* ordered Zr0.75Ti0.25Se2 in I-42m: DFT-PBEsol (remark: doubtful: the gap is so narrow that the bands may be inverted) CBM effective mass 0.26 m_e
* Cs2AgBiBr6 in Fm-3m, -2.25% uniaxial strain along [111], other dimensions held: DFT-PBEsol (remark: without LO-TO splitting) ω_max(Γ) 182 cm-1; vs experiment: unstrained Cs2AgBiBr6 (Fm-3m): highest zone-centre phonon 177.3 cm⁻¹ (single crystal, multi-wavelength Raman spectroscopy)
* Bi2InSbTe6 in R3m, +2.4% (0001) biaxial strain: PBE+D3(BJ) volume 32.7 Å³/atom
* CrSe2 in P6_3/mmc, +2% (0001) biaxial strain: rVV10 strain energy 8.434 meV atom⁻¹, mean in-plane stress (negative in compression) 3.558 GPa
* SnGeSi2O8 in C2: DFT-PBE (remark: doubtful: it includes the strain energy of another functional's geometry) ΔEf -2.12 eV/atom
* CsGaOSe in Pmm2, under 1.5 GPa pressure: RPBE computed E_gap 0.00 eV
* SiC in P-6m2: DFT (LDA) elastic stiffness coefficient c33 559.6 GPa, elastic stiffness coefficient c44 113.0 GPa, Voigt-Reuss-Hill Poisson ratio ν_VRH 0.178, polycrystalline P-wave velocity 11.77 km/s, polycrystalline transverse sound velocity 7.369 km/s, Debye temperature (elastic) 1099 K; vs experiment: SiC (3C, F-43m): Debye temperature 1200 K (quoted as acoustic-phonon Debye temperature, approximate); SiC (phase not stated): longitudinal speed of sound 11.94 km/s (typical polycrystalline ceramic, density 3.16 g/cm3), transverse speed of sound 7.8 km/s (ceramic, armour-grade tile, density 3.154 g/cm3, ultrasonic); SiC (α, P63mc): Poisson's ratio 0.19 (ceramic)
* SrCdAlSi2 in P3m1: PBE+D3(BJ) N(E) within ~0.2 eV of EF 0.407 states/eV per atom
* WN2 in P-6m2: optB88-vdW volume 9.7 Å³/atom; vs experiment: WN2 (R-3m): volume 13.18 Å³/atom (diffraction)
* MgCrPBr in Pmm2: revPBE magnetic moment 1.00 μB per atom
* TaPtS4 in C2/m, at 1 GPa: optB88-vdW N(E) within ~0.2 eV of EF 0.571 states/eV per atom
* Ge2SSe, sheet: DFT-HSE06 electron affinity 3.05 eV
* Lu2Ru3Fe3Si4 in P2/m, in the La2Ru3Fe3Si4 lattice: DFT-PBEsol N(E) within ~0.4 eV of EF 0.805 states/eV per atom, spin polarization near the Fermi level -39.22 %, max. atomic spin moment ms 1.559 Bohr magnetons
* ordered Sn0.5Si0.5O2 in Pmn2_1, -1% (001) biaxial strain: DFT-PBE computed lowest direct bandgap 1.870 eV
* MgZn3P2S in P4/mmm: DFT (LDA) N(E) within ~0.2 eV of EF 0.336 states/eV per atom
* SnZrF6, freestanding sheet: HSE06@PBE electron affinity 1.31 eV
* LiZrNbCu in Pmm2: DFT (LDA) volume 15.4 Å³/atom
* ScGaO3 in R32: DFT-PBE K0 183 GPa
* Ga2TeSe, sheet, +1% uniaxial strain along a shortest lattice vector: DFT-r2SCAN (remark: doubtful) electron affinity 4.30 eV
* Al3P2As in I-4m2: MACE-MPA-0+D3(BJ) (machine-learned potential) elastic stiffness coefficient c44 58.97 GPa, Voigt-Reuss-Hill Poisson ratio ν_VRH 0.318, Vickers hardness (empirical model) 6.232 GPa, polycrystalline P-wave velocity 7.323 km/s, polycrystalline transverse sound velocity 3.786 km/s, Debye temperature (elastic) 457.8 K
* Cu3Se2 in Cmm2, -2.4% (001) biaxial strain: PET-MAD-S 1.6 (machine-learned potential) volume 17.0 Å³/atom; vs experiment: unstrained Cu3Se2 (P-421m): volume 17.54 Å³/atom (diffraction)
* NaBr2Cl in P4/mmm: DFT-PBEsol CBM effective mass 0.30 m_e
* Y2HfGeO7 in Cm: DFT-r2SCAN computed lowest direct bandgap 2.937 eV
* NiMn in P-6m2: WC (remark: not the ground state; doubtful) ΔEf 0.05 eV/atom
* MnTe in Fm-3m: DFT-PBE (remark: not the ground state) N(E) within ~0.2 eV of EF 0.679 states/eV per atom, average band velocity magnitude at EF 5.221 10⁵ m/s, spin polarization near the Fermi level -27.22 %, max. atomic spin moment ms 3.946 Bohr magnetons; vs experiment: MnTe (NiAs type, P63/mmc): ordered moment 5 μB (for Mn)
* ordered NiSi0.75Ge0.25 in Pm: DFT-PBE (remark: doubtful: the k-mesh, or the interpolation on it, may be too coarse) N(E) within ~0.2 eV of EF 0.269 states/eV per atom
* PtCuAl4 in P4/mmm: rev-vdW-DF2 N(E) within ~0.2 eV of EF 0.355 states/eV per atom
* HfWN2 in P-6m2: DFT-r2SCAN N(E) within ~0.2 eV of EF 0.192 states/eV per atom, average band velocity magnitude at EF 2.864 10⁵ m/s
* In2GaN2As in Imm2: PET-OMAD-S+D3(BJ) (machine-learned potential) K0 110 GPa
* LiBiV2O7 in C2, +1.6% [001] uniaxial strain, lateral dimensions fixed: DFT-PBEsol ⟨dNN⟩ 1.791 Å, minimum first-shell coordination distance d_min of Bi 2.221 Å, longest Bi–X distance (X = first-shell neighbor) 2.470 Å
* Ca2TiZrO6 in P4/mmm: DFT-PBEsol volume 12.5 Å³/atom
* Hg3SSe2 in Imm2: DFT-PBEsol volume 27.8 Å³/atom